First-principles data

Calculations on Fe2CoRh (space group #216) with DFT-PBE yield a volume of 12.6 Å³ per atom. Calculations on PBr4Cl (space group #215) with r2SCAN+D4 yield a volume of 34.0 Å³ per atom. With DFT-PBE, we obtain for Hf4TaAu5 (space group #85) a volume of 19.2 Å³ per atom. With r2SCAN+rVV10, we obtain for W2KrTe4 (space group #164) a volume of 27.9 Å³ per atom. With DFT-PBE, we obtain for ordered Sc2Ga0.5Al0.5 (space group #187) a volume of 21.0 Å³ per atom. Calculations on AgCuO2 (space group #12) with DFT-r2SCAN yield a volume of 12.0 Å³ per atom. In experiments on AgCuO2 (R-3m), the volume is 12.39 Å³/atom (diffraction). With r2SCAN+rVV10, we obtain for Sn2(BO3)I (space group #150) a volume of 20.8 Å³ per atom. With DFT-r2SCAN, we obtain for BaEuBe2Si2 (space group #164) a volume of 22.0 Å³ per atom.